DFT results

GaAlO3 in R-3, temperature: 300; HSE06; lattice thermal cond. κ_latt ∥ c (T = 300 K, HSE06, Boltzmann eq.) 16.72 W/(m K)
chalcopyrite copper indium ditelluride, temperature: 300; HSE06; lattice thermal cond. κ_latt ∥ c (T = 300 K, HSE06, Boltzmann eq.) 7.05 W/(m K) [experiment: thermal conductivity = 4.9 W/(m K) (chalcopyrite, 300 K)]
chalcopyrite silver aluminium diselenide, temperature: 300; HSE06; lattice thermal cond. κ_latt ∥ c (T = 300 K, HSE06, Boltzmann eq.) 1.04 W/(m K)
ZnSc2Se4 in Fd-3m, temperature: 300; HSE06; lattice thermal cond. κ_latt ∥ c (T = 300 K, HSE06, Boltzmann eq.) 6.55 W/(m K)
hexagonal Li2O2 in P63/mmc, temperature: 300; HSE06; lattice thermal cond. κ_latt ∥ c (T = 300 K, HSE06, Boltzmann eq.) 4.41 W/(m K)
VSbO5 in C2/c, temperature: 300; HSE06; lattice thermal cond. κ_latt ∥ c (T = 300 K, HSE06, Boltzmann eq.) 4.69 W/(m K)
Sc3GaO6 in Ia-3, temperature: 300; HSE06; lattice thermal cond. κ_latt ∥ c (T = 300 K, HSE06, Boltzmann eq.) 5.73 W/(m K)
Zn2WO4(SeO3) in P21, temperature: 300; HSE06; lattice thermal cond. κ_latt ∥ c (T = 300 K, HSE06, Boltzmann eq.) 0.88 W/(m K)
Ga2GeO5 in I41/amd, temperature: 300; HSE06; lattice thermal cond. κ_latt ∥ c (T = 300 K, HSE06, Boltzmann eq.) 2.09 W/(m K)
NiSi3P4 in I-42m, temperature: 300; HSE06; lattice thermal cond. κ_latt ∥ c (T = 300 K, HSE06, Boltzmann eq.) 43.03 W/(m K) [experiment: thermal conductivity = 10 W/(m K) (polycrystal, 300 K, PPMS thermal transport option)]
Ca3Sn2O7 in Cmc21, temperature: 300; HSE06; lattice thermal cond. κ_latt ∥ c (T = 300 K, HSE06, Boltzmann eq.) 5.22 W/(m K)
chalcopyrite silver thioaluminate, temperature: 300; HSE06; lattice thermal cond. κ_latt ∥ c (T = 300 K, HSE06, Boltzmann eq.) 1.37 W/(m K)
Ca2Y2O5 in Cmce, temperature: 300; HSE06; lattice thermal cond. κ_latt ∥ c (T = 300 K, HSE06, Boltzmann eq.) 3.26 W/(m K)
cubic zinc telluride, temperature: 300; HSE06; lattice thermal cond. κ_latt ∥ c (T = 300 K, HSE06, Boltzmann eq.) 17.29 W/(m K) [experiment: thermal conductivity = 0.18 W/(cm K) (300 K, lattice part)]
CdHfO3 (cadmium hafnate) in Pnma, temperature: 300; HSE06; lattice thermal cond. κ_latt ∥ c (T = 300 K, HSE06, Boltzmann eq.) 3.27 W/(m K)
SrAs2O6 in P-31m, temperature: 300; HSE06; lattice thermal cond. κ_latt ∥ c (T = 300 K, HSE06, Boltzmann eq.) 6.68 W/(m K)
CaF2 (calcium difluoride) in Fm-3m, temperature: 300; HSE06; lattice thermal cond. κ_latt ∥ c (T = 300 K, HSE06, Boltzmann eq.) 8.17 W/(m K) [experiment: thermal conductivity = 10 W/(m K) (cubic)]
SiSe (silicon monoselenide) in Cmc21, temperature: 300; HSE06+D3; lattice thermal cond. κ_latt ∥ c (T = 300 K, HSE06, Boltzmann eq.) 14.54 W/(m K)
α-copper indium selenide, temperature: 300; HSE06; lattice thermal cond. κ_latt ∥ c (T = 300 K, HSE06, Boltzmann eq.) 7.27 W/(m K) [experiment: thermal conductivity = 3.7 W/(m K) (298 K)]
orthorhombic magnesium silicon nitride in Pna21, temperature: 300, grain: 1000; HSE06; lattice thermal cond. κ_latt ∥ c (T = 300 K, HSE06, Boltzmann eq.) 60.77 W/(m K) [experiment: thermal conductivity = 23 W/(m K) (ceramic, 300 K)]
CdInSbTe in R3m, temperature: 300; HSE06; lattice thermal cond. κ_latt ∥ c (T = 300 K, HSE06, Boltzmann eq.) 6.24 W/(m K)
Ca2RuH6 in Fm-3m, temperature: 300; HSE06; lattice thermal cond. κ_latt ∥ c (T = 300 K, HSE06, Boltzmann eq.) 17.03 W/(m K)
ZnHfN2 in P3m1, temperature: 300, grain: 2; HSE06; lattice thermal cond. κ_latt ∥ c (T = 300 K, HSE06, Boltzmann eq.) 9.11 W/(m K)
ordered Ba0.25Sr0.75O in Pm-3m, temperature: 300; HSE06; lattice thermal cond. κ_latt ∥ c (T = 300 K, HSE06, Boltzmann eq.) 3.79 W/(m K)